Q: What does DFT-PBEsol give for the (11-20) facet of GaAlN2 (space group P3m1) (thickness t = 7.9 Å)?
A: The E_surf is 2.13 J m⁻².

As measured, Sc (Fm-3m) has a volume of 23.41 Å³/atom (diffraction).
Q: What does DFT-PBEsol give for fcc Sc?
A: The mean atomic volume is 23.6 A^3/atom.

Experiment gives WCo3 (P63/mmc) a volume of 11.69 Å³/atom (diffraction).
Task: estimate the EAM (force field) result for WCo3 (space group Pm-3m).
Answer: mean atomic volume 12.3 A^3/atom

Task: estimate the DFT-PBE result for the (010) facet of PdCuSn2 (space group Pnnm) (thickness t = 7.0 Å).
Answer: computed VBM–CBM gap 0.00 eV

Q: What does PBE+D3(BJ) give for Nb4S3Se5 (space group P3m1) (remark: doubtful)?
A: The density of electronic states g(E) within roughly 0.4 eV on either side of the Fermi level is 0.710 states/eV per atom.

Task: estimate the rev-vdW-DF2 result for the (100) facet of Cu2Sb-type MnAlGe (space group P4/nmm) (thickness t = 9.7 Å) (remark: doubtful: it includes the strain energy of another functional's geometry).
Answer: E_surf 1.61 J m⁻²

Task: estimate the DFT-r2SCAN result for a neutral tin-on-sodium antisite (SnNa) in NaSnSb (space group P63mc) (supercell of 24 atoms).
Answer: mean outward relaxation of the nearest neighbours around the defect -0.049 Å and maximum displacement of a host atom from its unrelaxed position 0.274 Å

Task: estimate the DFT-PBE result for the (110) facet of Mg2CdO3 (space group I4/mmm) (thickness t = 4.4 Å).
Answer: IP 4.57 eV